tetragonal ordered PbTi0.5Zr0.5O3 (P4/mmm, no. 123) was studied in LDA, where its formation energy equals -2.7 eV per atom. Ti3Co3Ge2Si (P-6) was studied in PBEsol, where its volume equals 13 Å³ per atom. Within PBE+D3(BJ), rhombohedral FePSe3 (R-3, no. 148) (remark: doubtful) is found to have a volume of 19 Å³ per atom. When FePSe3 (R3) is measured, the volume is 22.43 Å³/atom (diffraction). orthorhombic Li2GeO3 (Cmc21, no. 36) was studied in HSE06@PBE, where its computed smallest direct gap equals 5.598 eV. Experimentally, it has an optical gap of 6.0 eV. Within LDA, MgZnSe2 (R-3m) (remark: doubtful: the gap is so narrow that the bands may be inverted) is found to have a hole mass (harmonic mean over directions) of 0.547 m_e. MgCu2-type ZrV2 was studied in SevenNet-0 (machine-learned potential) (remark: without LO-TO splitting), where its highest zone-center phonon equals 149 cm⁻¹. orthorhombic MgCuO2 (Pmn21, no. 31) was studied in PBE+U, where its largest spin moment on one atom equals 0.815 μB. trigonal BaMg2F6 (P-3m1, no. 164) was studied in PBEsol, where its density equals 4.176 g/cm³, its mean distance to the nearest neighbour equals 2.123 Å, its lattice constant a equals 3.925 Å, its lattice constant c equals 17.88 Å and its mean distance from the Mg site to its 8 nearest neighbours equals 2.241 Å.